Q: What does GGA-PBEsol give for ordered CdS₀.₂Te₀.₈ (space group #160)?
A: The average volume per atom is 32.2 A^3/atom.

Task: estimate the PET-MAD-S 1.6 (machine-learned potential) result for N₂NbZr (space group #123) (ε_[100] = -0.75%, uniaxial).
Answer: average volume per atom 11.5 A^3/atom

Task: estimate the PET-OMat-S (machine-learned potential) result for O₄RhSr₂ (space group #139) (at a pressure of 10 GPa).
Answer: average volume per atom 13.1 A^3/atom

Task: estimate the r²SCAN result for AlNbO₄ (space group #65) (ε_[001] = +1%, uniaxial).
Answer: average volume per atom 10.5 A^3/atom

Q: What does GGA-PBE give for NbWSi2 (space group Pmmm) (at 3 GPa)?
A: The average volume per atom is 15.0 A^3/atom.

In the lab, unstrained NOTa (C2/m) shows a volume of 13.51 Å³/atom (diffraction).
Q: What does MACE-MPA-0 (machine-learned potential) give for NOTa (space group #12) (ε_[001] = -0.8%, uniaxial)?
A: The average volume per atom is 13.8 A^3/atom.

Q: What does GGA-PBEsol give for ordered Sn₀.₅Si₀.₅O₂ (space group #3)?
A: The average volume per atom is 14.0 A^3/atom.

As measured, SeSiZr (P4/nmm) has a volume of 18.30 Å³/atom (diffraction).
Task: estimate the LDA result for SeSiZr (space group #129).
Answer: average volume per atom 17.6 A^3/atom

Task: estimate the Stillinger-Weber (force field) result for ordered ZnS₀.₅Se₀.₅ (space group #156) (ε_[0001] = +0.5%, uniaxial).
Answer: average volume per atom 21.3 A^3/atom

Q: What does SevenNet-0 (machine-learned potential) give for Ba3Ru2O7 (space group I4/mmm)?
A: The average volume per atom is 15.0 A^3/atom.

Q: What does GGA-PBE give for NbO₆Pb₂Ti (space group #123) (at a pressure of 20 GPa)?
A: The average volume per atom is 11.9 A^3/atom.

Q: What does PBE+D3(BJ) give for HgZnGaSb2 (space group P2/m)?
A: The average volume per atom is 25.4 A^3/atom.